First-principles data

1. CoZnSiO4 (Imma), +2% biaxial strain in the (100) plane: DFT-LDA net magnetic moment μ 0.00 μ_B/atom
2. beta-quartz silicon dioxide, +2.4% biaxial strain in the (10-10) plane: DFT (PBEsol) V/N 14.2 A^3/atom [experiment: unstrained SiO2 (P6222): volume = 13.23 Å³/atom (diffraction)]
3. erbium cobalt boride Er3Co11B4 (P6/mmm): DFT (PBE) unit-cell edge length a 5.000 Å, c 9.719 Å [experiment: a = 5.022, c = 9.845 Å (Ce3Co11B4 type, 298 K)]
4. intermetallic CoPt7Ni6 (C2/m): MACE-MPA-0 (machine-learned potential) B_0 225 GPa
5. orthorhombic PtSi (Pnma): DFT (PBE) V/N 15.4 A^3/atom [experiment: volume = 14.79 Å³/atom (diffraction)]
6. CdCl2 (R-3m), +4.5% shear strain between [0001] and [1-100]: HSE06@PBE calculated E_g 4.64 eV [experiment: unstrained CdCl2 (R-3m): band gap = 6.4 eV (single crystal, near-normal-incidence reflectance)]
7. BAlAsSb (R3m), at 4 GPa: DFT (PBEsol) V/N 18.1 A^3/atom
8. STO (SrTiO3) (Pm-3m), on the lattice of SrHfO3: DFT (PBE) calculated lowest direct band-gap energy E_dir 1.931 eV [experiment: unstrained SrTiO3 (cubic perovskite, Pm-3m): smallest direct gap = 3.75 eV (Γ-Γ)]
9. lithium fluoride LiF2, 2D form, on the lattice of AgF2: DFT (PBE) (remark: doubtful) D(E) averaged from about 0.4 eV below to about 0.4 eV above E_F 0.207 states/eV per atom
10. GaTe, sheet, +1.6% biaxial strain in its plane: DFT (PBE) ⟨d_NN⟩ 2.601 Å, out-of-plane distance between the outermost atoms 4.968 Å, smallest first-neighbour distance of gallium 2.479 Å, first-shell Ga bond distance (max.) 2.722 Å
11. ordered AlTa0.5Nb0.5O4 (Cm): DFT (PBE) calculated lowest direct band-gap energy E_dir 3.170 eV
12. intermetallic W3CrFe8 (P3m1): DFT (PBE) (remark: doubtful) formation energy per atom 0.02 eV atom⁻¹
13. trigonal potassium fluorogermanate: DFT (PBEsol) unit-cell edge length a 5.629 Å, c 4.645 Å, crystal density 3.450 g/cm^3, ⟨d_NN⟩ 2.046 Å, smallest first-neighbour distance of germanium 1.820 Å, first-shell Ge bond distance (max.) 1.820 Å [experiment: a = 5.62, c = 4.65 Å (Debye-Scherrer X-ray powder diffraction), density = 3.32 g/cm³]
14. ordered Hf0.5Ti0.5SeTe, 2D form, +0.5% uniaxial strain along a shortest lattice vector: DFT (PBE) strain energy per atom 0.002 meV/atom, uniaxial stress (tension positive) 0.220 N/m
15. SnGeSi10 (Cm): AM05 conduction-band effective mass 0.26 m₀
16. CdTiO2S (P4/mmm): DFT (PBE) V/N 15.0 A^3/atom
17. intermetallic Co2Ni5 (Immm): LDA (VWN) D(E) averaged from about 0.2 eV below to about 0.2 eV above E_F 1.285 states/eV per atom, spin polarisation in the vicinity of the Fermi level -74.02 %, largest local magnetic moment (spin contribution) 1.643 μ_B
18. MnTe (I-4m2), at 1.5 GPa: DFT (r2SCAN) net magnetic moment μ 0.00 μ_B/atom
19. gallium aluminum arsenide Ga2AlAs3 (Imm2), +0.75% biaxial strain in the (001) plane: GFN1-xTB (tight binding) V/N 23.4 A^3/atom
20. TiMoN (I-4m2): WC D(E) averaged from about 0.2 eV below to about 0.2 eV above E_F 0.544 states/eV per atom
21. hafnium tungsten oxide HfWO5 (Pm), +2.4% shear strain between [010] and [001]: PET-MAD-S 1.6 (machine-learned potential) strain energy per atom 0.274 meV/atom, shear component of the stress tensor 1.032 GPa
22. rubidium potassium mercury oxide RbKHgO2 (I4mm), +2.4% uniaxial strain along [001], other dimensions held: DFT (PBE) strain energy per atom 2.638 meV/atom, uniaxial stress (tension positive) 1.520 GPa
23. barium bismuth hafnium oxide BaBi2HfO6 (R32): DFT (PBE) calculated lowest direct band-gap energy E_dir 1.018 eV
24. ordered In0.5Ga0.5Se0.5Te0.5 (R3m), +1.5% biaxial strain in the (0001) plane: B3LYP (remark: doubtful: the step to a band edge, which was taken from another method's bands, may not hold here) calculated lowest direct band-gap energy E_dir 0.366 eV
25. thallium copper manganese nitride TlCuMnN2 (P-4m2): DFT-LDA (remark: doubtful) formation energy per atom 0.22 eV atom⁻¹
26. ZrSSe, 2D form, -1.6% biaxial strain in its plane: vdW-DF-C09 conduction-band effective mass 0.35 m₀
27. ordered Hf1.5Ti1.5N2 (R32), at 16 GPa: DFT (r2SCAN) D(E) averaged from about 0.2 eV below to about 0.2 eV above E_F 0.367 states/eV per atom
28. Pt3NiGe2Si2 (Pm): PET-OMat-S (machine-learned potential) shear modulus (VRH average) 52.00 GPa, Young's modulus (Voigt–Reuss–Hill average) 139.8 GPa, Hill-averaged Poisson ratio 0.344, v_L (polycrystal) 4.373 km s⁻¹, transverse acoustic velocity v_T in polycrystalline form 2.132 km s⁻¹, Debye temperature (elastic) 287.0 K
29. lithium aluminum disulfide (LiAlS2) (P3m1), +3% biaxial strain in the (0001) plane, other dimensions held: DFT (PBEsol) ⟨d_NN⟩ 2.256 Å, smallest first-neighbour distance of sulfur 2.139 Å, first-shell S bond distance (max.) 2.657 Å
30. TiSiC2 (P63mc): DFT (PBE) shear modulus (VRH average) 75.77 GPa, Young's modulus (Voigt–Reuss–Hill average) 199.2 GPa, elastic modulus C11 331.3 GPa, elastic modulus C12 108.5 GPa, elastic modulus C13 93.68 GPa
31. Ba2ZrSnO6 (P4/mmm): rigid-ion Morse (force field) (remark: without LO-TO splitting) highest optical phonon frequency at Γ 846 cm^-1
32. rutile vanadium dioxide (P42/mnm), -1.2% biaxial strain in the (110) plane: DFT (PBEsol) net magnetic moment μ 0.32 μ_B/atom